Calculated properties

Task: estimate the anisotropic Eliashberg theory in r²SCAN result for BaPb (Cmcm).
Answer: superconducting transition temperature from anisotropic Eliashberg theory with the r2SCAN functional 0.0 K

Task: estimate the anisotropic Eliashberg theory in r²SCAN result for Nb6GaAs (Pm-3).
Answer: superconducting transition temperature from anisotropic Eliashberg theory with the r2SCAN functional 24.7 K

Task: estimate the anisotropic Eliashberg theory in r²SCAN result for Hf₃TiNbN₅ (Cm).
Answer: superconducting transition temperature from anisotropic Eliashberg theory with the r2SCAN functional 10.3 K

Task: estimate the anisotropic Eliashberg theory in r²SCAN result for RaThAuHgPb₂ (P3m1).
Answer: superconducting transition temperature from anisotropic Eliashberg theory with the r2SCAN functional 0.0 K

Q: What does anisotropic Eliashberg theory in r²SCAN give for Sc₄TiTaMo₄C₁₀ (R3m)?
A: The superconducting transition temperature from anisotropic Eliashberg theory with the r2SCAN functional is 37.9 K.

Q: What does anisotropic Eliashberg theory in r²SCAN give for Nb₄C₃O₂ (Cm)?
A: The superconducting transition temperature from anisotropic Eliashberg theory with the r2SCAN functional is 7.2 K.

Q: What does anisotropic Eliashberg theory in r²SCAN give for Sc₂Mg₃Ti₂B₁₂N (R3m)?
A: The superconducting transition temperature from anisotropic Eliashberg theory with the r2SCAN functional is 40.9 K.

Task: estimate the anisotropic Eliashberg theory in r²SCAN result for Ti₄NbCN₄ (I4/mmm).
Answer: superconducting transition temperature from anisotropic Eliashberg theory with the r2SCAN functional 15.3 K

Task: estimate the anisotropic Eliashberg theory in r²SCAN result for La₃Al (Pm-3m).
Answer: superconducting transition temperature from anisotropic Eliashberg theory with the r2SCAN functional 15.6 K
As measured, it has a superconducting temperature of 6.06 K (roughly, by heat capacity, on a single crystal).

Q: What does anisotropic Eliashberg theory in r²SCAN give for TmTa₅B₁₂ (P6/mmm)?
A: The superconducting transition temperature from anisotropic Eliashberg theory with the r2SCAN functional is 2.8 K.

Q: What does anisotropic Eliashberg theory in r²SCAN give for Pb₃Sn (P6₃/m)?
A: The superconducting transition temperature from anisotropic Eliashberg theory with the r2SCAN functional is 7.5 K.

Task: estimate the anisotropic Eliashberg theory in r²SCAN result for Ti₂NbCN₂ (P-3m1).
Answer: superconducting transition temperature from anisotropic Eliashberg theory with the r2SCAN functional 7.6 K

Q: What does anisotropic Eliashberg theory in r²SCAN give for Sc₃Ti₅C₈ (R-3m)?
A: The superconducting transition temperature from anisotropic Eliashberg theory with the r2SCAN functional is 0.5 K.

Q: What does anisotropic Eliashberg theory in r²SCAN give for PdPb3Bi2 (P4/mmm)?
A: The superconducting transition temperature from anisotropic Eliashberg theory with the r2SCAN functional is 5.9 K.

Task: estimate the anisotropic Eliashberg theory in r²SCAN result for Nb₆MoB₈C₃ (P-3m1).
Answer: superconducting transition temperature from anisotropic Eliashberg theory with the r2SCAN functional 8.6 K

Task: estimate the anisotropic Eliashberg theory in r²SCAN result for Ti₃B₂N₂ (R-3m).
Answer: superconducting transition temperature from anisotropic Eliashberg theory with the r2SCAN functional 0.2 K

Task: estimate the anisotropic Eliashberg theory in r²SCAN result for Ni₅Cu₂Be₅Zn₂ (P4/mmm).
Answer: superconducting transition temperature from anisotropic Eliashberg theory with the r2SCAN functional 0.0 K

Q: What does anisotropic Eliashberg theory in r²SCAN give for Dy₅AsSe₅ (C2/m)?
A: The superconducting transition temperature from anisotropic Eliashberg theory with the r2SCAN functional is 0.0 K.

Task: estimate the anisotropic Eliashberg theory in r²SCAN result for ordered Hf₀.₅Zr₀.₂₅Ti₀.₂₅N (R-3m).
Answer: superconducting transition temperature from anisotropic Eliashberg theory with the r2SCAN functional 11.8 K

Q: What does anisotropic Eliashberg theory in r²SCAN give for Zr₄N₃H (R3m)?
A: The superconducting transition temperature from anisotropic Eliashberg theory with the r2SCAN functional is 0.5 K.